Simulation summary

Q: What does HSEsol give for tetragonal Li$_{2}$LaInO$_{4}$ (lithium lanthanum indium oxide) in I$\bar{4}$2m, tetragonal?
A: The electron effective mass m* is 0.49 m_0.

Task: estimate the r2SCAN result for Mg2Sc2MoWO8 in C2/m (remark: not the ground state; doubtful: the cells may be in different spin or electronic states, so their differences needn't come from the stated change).
Answer: density 5.562 g/cc, average nearest-neighbor distance ⟨d$_{NN}$⟩ 2.008 angstrom, cell parameter a 10.59 angstrom, b lattice parameter 6.339 angstrom, lattice constant c 5.792 angstrom and β (conventional cell) 123.0 °

Task: estimate the r2SCAN result for tetragonal CrPt$_{2}$Pd intermetallic in P4/mmm, tetragonal.
Answer: volume 14.7 Å3/atom

Task: estimate the r2SCAN0 result for monoclinic In$_{4}$AsPSb$_{2}$ in Cm, monoclinic.
Answer: calculated E$_{gap}$ 1.23 eV

Task: estimate the PET-MAD-S 1.6 (machine-learned potential) result for orthorhombic RhCu$_{5}$ intermetallic in Cmmm, orthorhombic (+5.4% shear strain between [100] and [001]).
Answer: total energy per atom referenced to zero strain 10.08 meV/atom and shearing stress (τ) 5.001 GPa

Q: What does HISS give for monoclinic LaYPd$_{2}$ intermetallic in Pm, monoclinic?
A: The calculated E$_{gap}$ is 0.00 eV.

Task: estimate the optB86b-vdW result for orthorhombic LaYCuGe (lanthanum yttrium copper germanide) in Amm2, orthorhombic.
Answer: E$_{f}$ -0.56 eV atom⁻¹

Q: What does r2SCAN+D3(BJ) give for tetragonal NaRbK$_{2}$OI$_{2}$ in I4mm, tetragonal?
A: The E$_{f}$ is -1.60 eV atom⁻¹.

Task: estimate the PBEsol result for trigonal Cd$_{5}$ZnS$_{2}$Te$_{4}$ in P3m1, trigonal.
Answer: volume 29.8 Å3/atom

Q: What does WC give for tetragonal ZrRh$_{2}$Ni intermetallic in P4/mmm, tetragonal?
A: The electronic density of states near the Fermi level (within about 0.2 eV) is 1.085 states/eV per atom and the average Fermi velocity is 3.074 10⁵ m/s.

Q: What does r2SCAN give for monoclinic InGe$_{2}$ (indium germanide) in C2/m, monoclinic?
A: The volume is 21.4 Å3/atom.

Q: What does PBEsol give for hexagonal La$_{2}$Pd$_{2}$GeAs in P$\bar{6}$m2, hexagonal (at 1 GPa)?
A: The volume is 21.8 Å3/atom.

Task: estimate the r2SCAN result for orthorhombic WP$_{2}$ (tungsten diphosphide) in Cmc2$_{1}$, orthorhombic (+2% biaxial strain in the (001) plane, other dimensions held).
Answer: calculated E$_{gap}$ 0.00 eV
In experiments on unstrained WP2 (Cmc21), the band gap is 0 eV (a metal, no gap).

Q: What does optB88-vdW give for rhombohedral HfAu$_{3}$ intermetallic in R$\bar{3}$m, rhombohedral?
A: The electronic density of states near the Fermi level (within about 0.4 eV) is 0.995 states/eV per atom.

Task: estimate the PET-OMat-S+D3(BJ) (machine-learned potential) result for monoclinic Sb$_{6}$S$_{3}$Se$_{2}$Te$_{4}$ in Cm, monoclinic.
Answer: VRH shear modulus G 17.78 GPa, Young's modulus (Voigt–Reuss–Hill average) 45.37 GPa and Poisson's ratio (Hill) 0.276

Task: estimate the MGGAC result for rhombohedral BeHg$_{2}$Zn$_{2}$S$_{5}$ (beryllium mercury zinc sulfide) in R3m, rhombohedral.
Answer: hole effective mass (harmonic mean over directions) 0.551 m_0